cubic InNiPdSc [#216]; GGA-PBEsol; elastic Debye temperature 311.6 K
tetragonal CNNb4 [#119]; GGA-PBEsol; resistivity times mean free path, ρλ (in the basal plane) 9.895 10⁻¹⁶ Ω m²; resistivity times mean free path, ρλ (along c) 22.93 10⁻¹⁶ Ω m²; Poisson's ratio (Hill average) 0.327; longitudinal speed of sound in a polycrystal 6.372 km/s; transverse speed of sound in a polycrystal 3.231 km/s; elastic Debye temperature 450.2 K
SrGa2Se2Te2 [Cccm]; HISS (remark: without LO-TO splitting); highest zone-center phonon frequency 279 cm⁻¹
hexagonal AgLiSb2Sr2 [#187]; AM05 (remark: doubtful: the gap is so narrow that the bands may be inverted); mean electron effective mass 0.29 electron masses
tetragonal SeTiY [#129]; MACE-MPA-0 (machine-learned potential); lowest optical phonon at the zone centre (negative if imaginary) 61.51 cm⁻¹
rhombohedral BIn4N2Sb3 [#160]; r²SCAN+D3(BJ)-ATM; formation energy 0.10 eV per atom
MoF3 [R-3c]; r²SCAN+rVV10 (remark: not the ground state; doubtful: it relaxed to a cell whose proportions differ from the given one's by over 8%); volume 13.3 Å³ per atom [experiment: volume 14.10 Å³/atom (diffraction)]
orthorhombic Au4LaPd6Sr [#71]; AM05; energy of mixing from SrPd3Au2 and LaPd3Au2 in the P6/mmm structure -4.943 meV/atom